Simulation summary

GeSi3O8 in C2/m / WC / theoretical energy gap 3.70 eV
Cl3OV in P4_2/mnm, at 1.5 GPa / r2SCAN+D3(BJ) / electron effective mass m* 1.47 mₑ
PbSb2Te4 in R-3m / PET-MAD-S 1.6 (machine-learned potential) (remark: doubtful: it includes the strain energy of another functional's geometry) / ΔH_f -0.24 eV/atom
Mn-Sn compound Mn3Sn in P6_3/mmc, +1.6% biaxial strain in the (0001) plane / PBE (remark: doubtful) / DOS near E_F (about ±0.2 eV) 0.909 states/eV per atom / spin polarization near E_F 1.71 %
ScAl3O6 in R3 / LDA (remark: doubtful) / harmonic mean of the directional hole effective masses 1.028 mₑ
F6PbSi in R-3, +1% biaxial strain in the (10-10) plane / LDA / electron effective mass m* 0.85 mₑ
manganese mercury silicide (Mn2HgSi) in Pmmm, on the lattice of Mn2HgGe / r2SCAN / DOS near E_F (about ±0.2 eV) 0.564 states/eV per atom / mean Fermi velocity ⟨v_F⟩ 4.052 10⁵ m/s / spin polarization near E_F -45.58 % / largest atomic spin magnetic moment 3.474 μB
zirconium titanium nitride (ZrTiN2) in P4/mmm / PBE / DOS near E_F (about ±0.2 eV) 0.416 states/eV per atom / mean Fermi velocity ⟨v_F⟩ 7.255 10⁵ m/s / Hill shear modulus 164.9 GPa / isotropic Young's modulus in the Voigt–Reuss–Hill (VRH) scheme 407.8 GPa / C11 466.5 GPa / C12 183.3 GPa
B2 AlNi, at 4 GPa / MACE-MPA-0 (machine-learned potential) / volume 11.7 Å³/atom; vs experiment: AlNi (Pm-3m) at ambient pressure: volume = 11.96 Å³/atom (diffraction)
Ca-Hf-Li-Sn compound CaHfLi2Sn4 in P4/mmm / rev-vdW-DF2 / C44 17.66 GPa
NaLiSe2 in P-6m2 / PBE+D3(BJ) / electron effective mass m* 0.23 mₑ
indium nitride (InN), +3% biaxial strain in the (0001) plane / r2SCAN (remark: without LO-TO splitting) / ω_max(Γ) 545 cm-1; vs experiment: InN (F-43m): highest zone-centre phonon = 457 cm⁻¹ (film, Raman scattering)
corundum-type In2O3 / SCAN / theoretical E_g^dir 1.705 eV; vs experiment: In2O3 (cubic, Ia-3): band gap = 2.8 eV (direct)
BaSrTi2O6 in P4/mmm / PBE / density ρ 5.494 g/cm^3 / mean nearest-neighbour (NN) spacing 2.152 Å / lattice parameter a 5.629 Å / lattice parameter c 3.975 Å / average of the 6 shortest interatomic distances from the Ti site 1.989 Å
Cl2IRb3 in P-6m2, on the lattice of K3Cl2I / optB88-vdW / theoretical energy gap 3.62 eV
Cd2SSe in R3m / r2SCAN+D4 / harmonic mean of the directional hole effective masses 0.312 mₑ
Mo3WS8 in Imm2 / MACE-MPA-0+D3(BJ) (machine-learned potential) / lowest ω_opt(Γ) (< 0 if imaginary) 22.52 cm-1
Cd4SnSiO8 in P2/m, on the lattice of Cu4SnSiO8 / PBEsol / theoretical E_g^dir 1.507 eV
CaC2-type BaO2, +1% uniaxial strain along [100] / GLLB-SC / electron effective mass m* 0.56 mₑ
2H-WSe2 in P63/mmc, at 6 GPa / LDA (VWN) / theoretical E_g^dir 1.448 eV; vs experiment: WSe2 (2H, P63/mmc) at ambient pressure: smallest direct gap = 1.71 eV (77 K, A exciton transition energy, exciton binding not added)
hafnium zirconium titanium oxide (HfZr2TiO8) in P2, +2.25% shear strain between [010] and [001] / GLLB-SC (remark: doubtful) / harmonic mean of the directional hole effective masses 3.831 mₑ
zirconium tantalum niobium nitride (ZrTaNb2N4) in Pmm2 / PW91 / DOS near E_F (about ±0.2 eV) 0.340 states/eV per atom
platinum nickel silicide (PtNiSi2) in Pmc2_1 / PBEsol / volume 13.3 Å³/atom
GaAlO3 in R3m / HSE06@PBE / theoretical energy gap 4.68 eV; vs experiment: GaAlO3 (alloy, R-3c): band gap = 6.45 eV (film, XPS energy-loss onset)